Simulation summary

r2SCAN+rVV10 gives SrPbSe2 (space group R-3m, #166) a ρ of 6.29 g/cc, a formation energy with respect to competing phases of 25 meV/atom and a crystal binding energy relative to isolated atoms of 4.12 eV atom⁻¹. r²SCAN gives PbY2WO7 (space group Cmcm, #63) a cell volume per atom of 13.9 A^3/atom. HSE predicts that Cd2Zn2PSe2Br (space group Pc, #7) has a calculated direct band gap of 2.15 eV and a calculated energy gap including spin-orbit interaction of 2.08 eV. r²SCAN predicts that the (114) surface of Fe2GaB2 (space group I41/amd) has a specific surface energy of 1.98 J/m2. r2SCAN+U predicts that FeSbO4 (iron antimonate) (space group I4_1md, #109) has a modulus of rigidity of 103 GPa and a modulus of elasticity in tension of 265 GPa. r2SCAN+rVV10, against HSE06's band edges gives Pd on Ag's site in Ag2CdGeTeSe3 (space group Cm) a deepest defect transition level, from the nearer of the VBM and CBM of 0.17 eV, a donor energy level below the bottom of the conduction band of 0.53 eV, a classical capture barrier height in the configuration coordinate diagram of 0.41 eV and an acceptor-related photoluminescence band maximum ħω_max of 0.42 eV. r²SCAN predicts that MnNiAl2 (space group R-3m, #166) (remark: the magnetic order is undecided) has a magnetization M of 0.00 μB/atom. When Ni0.5Mn0.5Al (alloy, Pm-3m) is measured, the saturation moment per atom is 0.385 μB (4 K, vibrating sample magnetometry). r²SCAN gives Na7EuGa6AlGe5O24(BH4)2 (space group P1, #1) (remark: the magnetic order is undecided) a max. atomic moment of 6.68 μB, a μ0M of 0.11 T and an energy of the lowest non-ferromagnetic order relative to the ferromagnetic state of 0.0 meV per magnetic atom. r2SCAN+U ΔSCF, scaled to measurement gives Ba3SbBO3 (space group P63/mmc) an estimated lowest 4f→5d absorption energy of Ce³⁺ of 2.58 eV. r2SCAN+rVV10 predicts that the (001) surface of Mg2HfSn2Se8 (space group P212121) has an ionization energy of 6.09 eV. r2SCAN+U gives Fe11Ti(PO4)8 (space group P-1, #2) a calculated band-gap energy of 1.52 eV. r²SCAN gives Ac2GaN2 (space group Cmcm, #63) a ρ of 8.96 g/cc, a formation energy with respect to competing phases of 23 meV/atom, a crystal binding energy relative to isolated atoms of 5.02 eV atom⁻¹ and a DOS at the Fermi level of 0.14 per eV per atom. r²SCAN gives the HfMoSi (210) surface (space group Pnma, #62) a specific surface energy of 2.30 J/m2. r²SCAN gives FeCo3Ge4 (space group R3, #146) a cell volume per atom of 12.3 A^3/atom. r²SCAN predicts that Pb2TiO4 (space group P4_2/mbc, #135) has a calculated band-gap energy of 2.13 eV. r2SCAN+rVV10 gives the Au3NbTe4 (111) surface (space group P-43m, #215) (remark: may be polar) a specific surface energy of 0.58 J/m2. r²SCAN gives the (100) surface of Nb15MoCo16Ge12Si4 (space group I-43m) (no spin) a specific surface energy of 2.71 J/m2. r²SCAN gives Al2TiO5 (space group C2/c) a ρ of 4.02 g/cc, a formation energy with respect to competing phases of 56 meV/atom and a crystal binding energy relative to isolated atoms of 6.52 eV atom⁻¹. In the lab, Al2TiO5 (Cmcm) shows a density of 3.68 g/cm³. GGA-PBEsol predicts that Sm2IrAg (space group P2_1/m, #11) (remark: 4f moments left out) has a magnetization M of 0.00 μB/atom. r²SCAN predicts that Ti2RuO6 (space group P4_2/mnm, #136) has an E_form of -2.56 eV atom⁻¹. r2SCAN+rVV10 predicts that LiTlIn2Se4 (space group R-3m, #166) has a magnetization M of 0.00 μB/atom. HSE06+D3 gives As2Se3 (space group P21/c) a cell volume per atom of 23.7 A^3/atom. Experimentally, As2Se3 (P21/c) has a volume of 25.93 Å³/atom (diffraction). r2SCAN+rVV10 gives AgGaCl4 (silver tetrachlorogallate) (space group P2_1/c, #14) a cell volume per atom of 25.2 A^3/atom. a hydrogen-like model (on r2SCAN+rVV10's band mass) gives H_i in BeGaAlSbAsTe (space group P3m1, #156) (remark: a hydrogen-like estimate) an acceptor level above the VBM of 0.04 eV and a deepest defect transition level, from the nearer of the VBM and CBM of 0.04 eV. r²SCAN predicts that Ta6Au5C4 (space group P-3m1, #164) has a ρ of 16.12 g/cc, a formation energy with respect to competing phases of 36 meV/atom, a crystal binding energy relative to isolated atoms of 6.79 eV atom⁻¹ and a DOS at the Fermi level of 0.35 per eV per atom. r²SCAN gives a (40-1)-oriented surface of BaTi3O7 (barium trititanate) (space group C2/m, #12) a specific surface energy of 0.72 J/m2. r²SCAN predicts that the Ti4ZnN2 (011) surface (space group Cmcm, #63) has a specific surface energy of 2.23 J/m2. derived from a search for surface states (r2SCAN+rVV10) predicts that BaAgTeF (space group P4/nmm, #129) has a semi-local surface gap normalised to the bulk value, Eg,surf/Eg,bulk of 84 %. r2SCAN+rVV10 predicts that AgPdIn2Te4 (space group I-42m, #121) has a magnetization M of 0.00 μB/atom. r²SCAN gives the (110) surface of Zr2Si3 (space group Pmma) a work function of 4.11 eV. r2SCAN+rVV10, against HSE06's band edges gives Sb_Se in Sn2SiSe4 (space group P2_12_12_1, #19) a donor energy level below the bottom of the conduction band of 1.33 eV, an antimony acceptor depth relative to the valence band edge of 0.78 eV and a deepest defect transition level, from the nearer of the VBM and CBM of 0.78 eV. r²SCAN gives Hf2CuGe2PS (space group P4/nmm, #129) a ρ of 9.19 g/cc, a formation energy with respect to competing phases of 32 meV/atom, a crystal binding energy relative to isolated atoms of 5.27 eV atom⁻¹ and a DOS at the Fermi level of 0.16 per eV per atom.